Computed values

| formula | symmetry | system | theory | remark | result | measured |
|---|---|---|---|---|---|---|
| CuAgBa₂As₂ | P-6m2 | - | MS2 | - | D(E) averaged from about 0.2 eV below to about 0.2 eV above EF 0.073 states/eV per atom | - |
| V5Mo | P-3m1 | -1.2% biaxial strain in the (0001) plane | HISS | doubtful: it relaxed to a cell whose proportions differ from the given one's by over 8% | D(E) averaged from about 0.2 eV below to about 0.2 eV above EF 0.869 states/eV per atom; strain-induced change in total energy 3.001 meV/atom; average in-plane normal stress (+ tensile, − compressive) -3.089 GPa | - |
| CoPt8 | I4/mmm | +0.75% biaxial strain in the (001) plane | TM | - | D(E) averaged from about 0.2 eV below to about 0.2 eV above EF 1.141 states/eV per atom; spin polarization near the Fermi level -15.58 %; largest atomic spin magnetic moment 2.179 μ_B | - |
| ZnSr₃ | P4/mmm | - | vdW-DF2 | - | D(E) averaged from about 0.2 eV below to about 0.2 eV above EF 0.768 states/eV per atom; average band velocity magnitude at EF 3.763 10⁵ m/s; Drude plasma energy ħω_p averaged over directions 3.152 eV; intraband plasma energy for polarisation parallel to the basal plane 3.097 eV; c-axis unscreened plasma energy 3.259 eV; orientation-averaged ρλ product 26.53 10⁻¹⁶ Ω m² | - |
| LaCuAl2Ga | I4mm | +3% biaxial strain in the (001) plane | HSE06 | - | D(E) averaged from about 0.2 eV below to about 0.2 eV above EF 0.254 states/eV per atom; strain-induced change in total energy 15.35 meV/atom; average in-plane normal stress (+ tensile, − compressive) 3.900 GPa | - |
| TiHfZr2 | Cmmm | - | BLYP | - | D(E) averaged from about 0.2 eV below to about 0.2 eV above EF 1.540 states/eV per atom; average band velocity magnitude at EF 4.143 10⁵ m/s | - |
| Cu₂ScMg | Fm-3m | - | rSCAN | - | D(E) averaged from about 0.2 eV below to about 0.2 eV above EF 0.622 states/eV per atom; average band velocity magnitude at EF 5.387 10⁵ m/s | - |
| Rh₄Ti | I4/mmm | cell parameters taken from CrRh₄ | LAK | - | D(E) averaged from about 0.2 eV below to about 0.2 eV above EF 1.146 states/eV per atom | - |
| MnCuAs | P4/nmm | under biaxial strain of -2% in the (001) plane | HSE12 | not the ground state; doubtful: it relaxed to a cell whose proportions differ from the given one's by over 8% | D(E) averaged from about 0.2 eV below to about 0.2 eV above EF 0.120 states/eV per atom; spin polarization near the Fermi level 0.17 %; largest atomic spin magnetic moment 4.590 μ_B; strain-induced change in total energy 5.401 meV/atom; average in-plane normal stress (+ tensile, − compressive) -2.649 GPa | MnCuAs (tetragonal Cu2Sb type, P4/nmm): ordered moment 3.6 μB (film, for Mn, 300 K, neutron diffraction) |
| rock-salt TiC | Fm-3m | +1% uniaxial strain along [110] | PBEsol | - | D(E) averaged from about 0.2 eV below to about 0.2 eV above EF 0.151 states/eV per atom; average band velocity magnitude at EF 5.522 10⁵ m/s; strain-induced change in total energy 1.246 meV/atom; uniaxial tensile stress (negative in compression) 4.235 GPa | - |
| Co₂CdO₃ | P3m1 | - | WC | not the ground state | D(E) averaged from about 0.2 eV below to about 0.2 eV above EF 0.976 states/eV per atom; spin polarization near the Fermi level -84.97 %; largest atomic spin magnetic moment 2.478 μ_B | - |
| AlGaNbTi | Pmmm | - | vdW-DF3-opt2 | - | D(E) averaged from about 0.2 eV below to about 0.2 eV above EF 0.557 states/eV per atom; average band velocity magnitude at EF 4.770 10⁵ m/s | - |
| MoNbSeTe₃ | P3m1 | (0001) biaxial strain, ε∥ = +3%, ε⊥ = 0 | r²SCAN | - | D(E) averaged from about 0.2 eV below to about 0.2 eV above EF 0.274 states/eV per atom; spin polarization near the Fermi level -63.93 %; largest atomic spin magnetic moment 0.630 μ_B | - |
| SnPt₂Rh | P4/mmm | under uniaxial strain of +2.4% in the [110] direction | optB88-vdW | - | D(E) averaged from about 0.2 eV below to about 0.2 eV above EF 0.666 states/eV per atom; average band velocity magnitude at EF 2.852 10⁵ m/s | - |
| Pt₂TiSe₄Te₂ | P-3m1 | - | r2SCAN+D3(BJ) | - | D(E) averaged from about 0.2 eV below to about 0.2 eV above EF 0.296 states/eV per atom; spin polarization near the Fermi level 63.61 %; largest atomic spin magnetic moment 0.273 μ_B | - |
| HfRhPtSi | I-4m2 | - | HSE06 | - | D(E) averaged from about 0.2 eV below to about 0.2 eV above EF 0.447 states/eV per atom; average band velocity magnitude at EF 4.393 10⁵ m/s | - |
| ScZr4 | I4/m | - | PBEsol | - | D(E) averaged from about 0.2 eV below to about 0.2 eV above EF 1.436 states/eV per atom; isotropic shear modulus μ (Hill approximation) 33.77 GPa; Hill Young's modulus EH 89.74 GPa; elastic constant C11 125.8 GPa; elastic constant C12 60.74 GPa; elastic constant C13 75.62 GPa | - |
| δ-Pd2Al3 | P-3m1 | +1% biaxial strain in the (11-20) plane | LDA (VWN) | - | D(E) averaged from about 0.2 eV below to about 0.2 eV above EF 0.236 states/eV per atom | - |
| CsCl-type LiPd | Pm-3m | - | PBEsol | - | D(E) averaged from about 0.2 eV below to about 0.2 eV above EF 0.357 states/eV per atom; average band velocity magnitude at EF 7.376 10⁵ m/s; Drude plasma energy ħω_p averaged over directions 7.156 eV; orientation-averaged ρλ product 8.872 10⁻¹⁶ Ω m² | - |
| lutetium monotelluride | P4/nmm | - | optB88-vdW | - | D(E) averaged from about 0.2 eV below to about 0.2 eV above EF 0.539 states/eV per atom; average band velocity magnitude at EF 4.846 10⁵ m/s | - |
| MnCr₃Ta₂ | R-3m | cell parameters taken from Ta₂V₃Mn | r²SCAN | - | D(E) averaged from about 0.2 eV below to about 0.2 eV above EF 1.462 states/eV per atom | - |
| Ag₂Cu₃Ni | P-3m1 | - | r2SCAN+SOC | - | D(E) averaged from about 0.2 eV below to about 0.2 eV above EF 0.451 states/eV per atom | - |
| AlSn3Cu2 | Fmm2 | -3.6% uniaxial strain along [010], other dimensions held | BEEF-vdW | - | D(E) averaged from about 0.2 eV below to about 0.2 eV above EF 0.377 states/eV per atom; strain-induced change in total energy 9.106 meV/atom; uniaxial tensile stress (negative in compression) -4.127 GPa | - |
| Pt₂V | I4/mmm | - | HISS+SOC | - | D(E) averaged from about 0.2 eV below to about 0.2 eV above EF 0.458 states/eV per atom; average band velocity magnitude at EF 4.468 10⁵ m/s | - |